Calculated properties

With MS-PBEl, we obtain for Al2 Cu1 Rh2 (P3m1, #156) a cell volume per atom of 14.9 Å3/atom.
With r2SCAN+SOC, we obtain for As3 Ga5 N2 (R3m, #160) (at 3 GPa) a cell volume per atom of 17.4 Å3/atom.
As measured, Pd3 Ti1 (Pm-3m) has a volume of 13.94 Å³/atom (diffraction). Calculations on Pd3 Ti1 (I4/mmm, #139) with PET-OMAD-S (machine-learned potential) yield a cell volume per atom of 14.5 Å3/atom.
Experimentally, unstrained TiPt3 (Pm-3m) has a volume of 14.80 Å³/atom (diffraction). Calculations on L12 TiPt₃ (Pm3̄m, #221) (+2% uniaxial strain along [111]) with PBEsol yield a cell volume per atom of 15.0 Å3/atom.